Simulation summary

DFT-PBE gives AgAlSSe (space group Cc) (+1.5% biaxial strain in the (010) plane) an atomic volume of 24 A^3/atom.

DFT-PBEsol gives SnGeSiN₄ (space group Cm, monoclinic) (remark: doubtful) an enthalpy of formation of -0.2 eV/atom.

WC predicts that PtNiGeSi (space group Pm, monoclinic) has a density of states within about 0.2 eV of the Fermi energy of 0.352 states/eV per atom.

Experimentally, unstrained BPO4 (I-4) has a density of 2.81 g/cm³. PBE+D3(BJ) gives BPO₄ (boron orthophosphate) (space group I222, orthorhombic) (uniaxially strained by +3% along [100]) a density of 2.382 g cm⁻³, an avg. NN distance r_NN of 1.533 angstrom, a shortest B–neighbor distance in the first coordination shell of 1.523 angstrom, a maximum first-shell B–neighbour separation r_max of 1.523 angstrom and an average strain perpendicular to the loading direction of 3.865 %.

DFT-PBE gives a sheet of ZrSSe (lattice parameters set to SnSSe values) an EA of 5.1 eV.

PET-OMat-S (machine-learned potential) predicts that ordered Mg₀.₅Zn₀.₅S₀.₇₅Se₀.₂₅ (space group P3m1, trigonal) has an enthalpy of formation of -1.0 eV/atom.

DFT-PBE predicts that Ru₂Si (space group Pnma, orthorhombic) (remark: doubtful: it includes the strain energy of another functional's geometry) has an enthalpy of formation of -0.3 eV/atom.

MACE-MPA-0 (machine-learned potential) predicts that InSc₅N₆ (space group P3̄m1, trigonal) has an atomic volume of 12 A^3/atom.

PET-MAD-S 1.6 (machine-learned potential) gives Sc₃Ru₂ (space group P6₃/m, hexagonal) a softest optical mode frequency at q = 0 (negative if unstable) of 20.71 cm-1.

DFT-r2SCAN gives ordered Zr₀.₅Ti₀.₅O₂ (space group Cmmm, orthorhombic) (+1% (001) biaxial strain) a hole effective mass (harmonic mean over directions) of 2.096 mₑ.

DFT-PBE gives CaCdZnSb₂ (space group P3m1, trigonal) (+1% (0001) biaxial strain) an atomic volume of 28 A^3/atom.

revTPSS gives SrZrAu2Ga2 (space group Imm2) (at 0.5 GPa) a density of states within about 0.2 eV of the Fermi energy of 0.605 states/eV per atom.

PBE+D3 predicts that InGaNSb (space group Pmn2₁, orthorhombic) has a calculated bandgap of 0.0 eV.

DFT-PBE predicts that a sheet of VTe₂ (vanadium(IV) telluride) (uniaxially strained in-plane by +1.5%, normal to a shortest lattice vector) has a magnetic moment of 0.3 μ_B/atom.

DFT-PBE predicts that Al5GaAs6 (space group P31m) has an elastic stiffness constant C33 of 141.0 GPa, an elastic stiffness constant C44 of 32.01 GPa, a ν (Hill average) of 0.255, a Vickers hardness (empirical model) of 5.868 GPa, a polycrystalline longitudinal sound velocity of 5.538 km s⁻¹ and an isotropic aggregate V_S of 3.178 km s⁻¹.

DFT-PBEsol gives ferroelectric sodium nitrite (uniaxially strained by -1.6% along [001]) a maximum first-shell O–neighbour separation r_max of 1.266 angstrom and an average strain perpendicular to the loading direction of 0.335 %.

When unstrained MoS2 (R3m) is measured, the volume is 17.61 Å³/atom (diffraction). PBE+D3(BJ) gives 3R-moly disulfide (space group R3m, rhombohedral) (uniaxially strained by +3.6% along [112̄0]) an atomic volume of 17 A^3/atom.

Measurements on SrC2N2S2 (C2/c) find a volume of 19.12 Å³/atom (diffraction). DFT-PBEsol predicts that SrC₂N₂S₂ (space group C2/c, monoclinic) has an atomic volume of 19 A^3/atom.

MACE-MPA-0 (machine-learned potential) gives Pb₂AlNbO₆ (space group P4/mmm, tetragonal) a Hill shear modulus of 91.26 GPa, a Young's modulus (Voigt–Reuss–Hill average) of 231.4 GPa, an elastic stiffness constant C11 of 293.7 GPa, an elastic stiffness constant C12 of 104.6 GPa, an elastic stiffness constant C13 of 113.7 GPa and an elastic stiffness constant C33 of 247.9 GPa.

PBE+D3(BJ) gives GaB₅N₄P₂ (space group Cm, monoclinic) (under an applied pressure of 2 GPa) an atomic volume of 11 A^3/atom.

DFT-r2SCAN predicts that CoAl₂ (space group I4/mmm, tetragonal) has a calculated bandgap of 0.0 eV.

DFT-PBEsol predicts that HgMnS2 (space group Cm) has a hole effective mass (harmonic mean over directions) of 1.128 mₑ and a largest on-site spin moment of 4.054 μ_B.

Experimentally, ZnIn2S4 (R3m) has a volume of 22.90 Å³/atom (diffraction). DFT-PBEsol gives ZnIn₂S₄ (zinc thioindate) (space group Aem2, orthorhombic) an atomic volume of 23 A^3/atom.

MACE-MPA-0 (machine-learned potential) predicts that elpasolite caesium lithium yttrium chloride (-0.5% (110) biaxial strain) has a strain-induced change in total energy of 0.165 meV/atom and an average in-plane stress (tensile positive) of -0.173 GPa.